DFT results

orthorhombic Mg₄La₂PtAg (#38), neutral Ag vacancy (V_Ag), 32-atom cell by r²SCAN -> mean outward NN displacement Δr around the defect -0.028 Å, displacement d_max of the most displaced host atom 0.129 Å
InGa4As2Sb3 (Cm) by HSE -> calculated largest spacing between adjacent energy levels near the Fermi level 0.494 eV, calculated gap between the highest occupied and lowest unoccupied levels 0.494 eV
VOF (Pnma), (100) surface, 10.5 Å film by MS1 -> magnetization M 0.7 μB per atom
tetragonal MgTiNi (#129), (100) facet, 7.5 Å film by GGA-PBEsol -> surface formation energy 1.8 J m-2
Pd6NiAg (P4/mmm), neutral Ni-on-Pd antisite (next to 2 Ag, 2 Ni and 8 Pd), 32-atom cell by HISS (remark: doubtful: the cells may be in different spin or electronic states, so their differences needn't come from the stated change) -> DOS near E_F (about ±0.4 eV) 0.334 states/eV per atom, DOS spin polarization near E_F -44.78 %, net μ_spin per cell 12.48 Bohr magnetons, max. atomic spin moment m_s 1.646 Bohr magnetons
tetragonal HfTiAl₂ (#123), Zr dopant on a Hf site (Zr_Hf), 1 in 8 by r²SCAN -> DOS near E_F (about ±0.4 eV) 0.731 states/eV per atom
NaCd4P3 (R-3m), (11-20) surface, 4.3 Å film by TM (remark: doubtful: it includes the strain energy of another functional's geometry) -> surface formation energy 0.6 J m-2
cubic Y₂C (#227) by r²SCAN -> V/N 23 Å^3/atom [expt.: Y2C (R-3m): volume 22.71 Å³/atom (diffraction)]